Within PBEsol+D3(BJ), CdMgPI [P3m1] ((0001) plane strained biaxially by -0.5%) is found to have a lowest zone-centre optic mode frequency (negative when imaginary) of 33.70 cm-1.

Mo2Se3Te [P3m1] was studied in PBE+D3(BJ), where its lowest zone-centre optic mode frequency (negative when imaginary) equals 30.66 cm-1.

Within GGA-PBEsol, LaRu3Si2 [P6/mmm] (at 12 GPa) is found to have a lowest zone-centre optic mode frequency (negative when imaginary) of -57.17 cm-1.

Within GGA-PBEsol, Be₂KBO₃F₂ [R32] (P = 10 GPa) is found to have a lowest zone-centre optic mode frequency (negative when imaginary) of 158.6 cm-1, a relative permittivity εr (electronic contribution, averaged over directions) of 2.618, a static refractive index n(0) averaged over directions of 1.618 and a refractive index difference ne − no of -0.063. Measurements on Be2KBO3F2 (R32) at ambient pressure find a refractive index of 1.41 (at 400 nm, along c) and a size of the birefringence of 0.088 (at 400 nm, optically negative).